Simulation summary

| Compound | Symmetry | System | Functional | Remark | Result | lab value |
|---|---|---|---|---|---|---|
| tetragonal Pd5ZrAs | #123 | - | DFT-PBEsol | - | average volume per atom 16.0 Å^3/atom | - |
| tetragonal In4Zn2TiZr5 | #139 | - | DFT-r2SCAN | - | average volume per atom 20.2 Å^3/atom | - |
| SrMo2Si2C | P4/mmm | +3.6% shear strain between [100] and [001] | DFT-r2SCAN | - | density of electronic states g(E) within roughly 0.2 eV on either side of the Fermi level 0.419 states/eV per atom; strain energy 6.122 meV per atom; τ 3.284 GPa | - |
| trigonal TaNb2ZrS8 | #156 | - | HSE06+D3(BJ) | - | formation energy per atom -1.33 eV per atom | - |
| NaCl-type GaN | - | -3% biaxial strain parallel to (111) | DFT-PBEsol | without LO-TO splitting | top zone-centre optical mode 307 cm-1 | unstrained GaN (F-43m): highest zone-centre phonon 552 cm⁻¹ |
| trigonal Rb3Cl2Br | #164 | - | SevenNet-0+D3(BJ) (machine-learned potential) | without LO-TO splitting | top zone-centre optical mode 145 cm-1 | - |
| Zr6WPt | I4/mmm | -1.6% uniaxial strain along [110] | r2SCAN+SOC | - | average volume per atom 20.6 Å^3/atom | - |
| rhombohedral Na2SiSeO6 | #146 | +2.25% (11-20) biaxial strain, out-of-plane dimension fixed | DFT-PBEsol | - | low-frequency dielectric constant 8.7 | - |
| MgZn2CdTe4 | Pm | - | DFT-r2SCAN | - | formation energy per atom -0.67 eV per atom | - |
| rhombohedral Mn2SrBa2O8 | #166 | - | DFT-PBEsol | without LO-TO splitting | top zone-centre optical mode 860 cm-1 | - |
| monoclinic CaSr3BaO5 | #8 | - | DFT-HSE06 | doubtful | CBM effective mass 0.52 mₑ | - |
| tetragonal AlNa2H5 | #123 | - | SevenNet-0 (machine-learned potential) | - | formation energy per atom -0.18 eV per atom | - |
| tetragonal Al2IrRu3Ti2 | #119 | - | AM05 | - | average volume per atom 13.6 Å^3/atom | - |
| orthorhombic Ga2Al2As3Bi | #35 | - | PET-OMAD-S (machine-learned potential) | - | bulk modulus B0 56 GPa | - |
| B2 RuAl | Pm-3m | +0.5% biaxial strain in the (110) plane | r2SCAN-L | - | average volume per atom 13.5 Å^3/atom | unstrained RuAl (Pm-3m): volume 13.39 Å³/atom (diffraction) |
| triclinic SiGeO4 | #1 | under 6 GPa | rigid-ion Morse (force field) | without LO-TO splitting | top zone-centre optical mode 1058 cm-1 | - |
| rhombohedral InLu2Se | #166 | - | DFT-PBEsol | - | average volume per atom 23.8 Å^3/atom | - |
| tetragonal Mg4RbSb3 | #123 | under 8 GPa | optB86b-vdW | - | calculated direct gap Eg,dir 0.405 eV | - |
| Sc3HfZr2P6 | C2/m | - | DFT-HSE06 | - | average volume per atom 18.3 Å^3/atom | - |
| Ti2TaGe6 | C222 | - | AM05 | - | density of electronic states g(E) within roughly 0.2 eV on either side of the Fermi level 0.336 states/eV per atom | - |
| Hf2TiNbN | P4/mmm | - | DFT-r2SCAN | - | formation energy per atom -0.79 eV per atom | - |
| tetragonal PbSi3 | #115 | - | SCAN | - | density of electronic states g(E) within roughly 0.2 eV on either side of the Fermi level 0.042 states/eV per atom | - |
| MgPb2SnS4 | P2/m | +2.4% uniaxial strain along [100] | DFT-HSE06 | - | average volume per atom 24.1 Å^3/atom | - |
| cubic NiMn2Cr | #225 | +2.4% biaxial strain parallel to (001) | PBEsol+SOC | doubtful | magnetization M 1.03 μB per atom | - |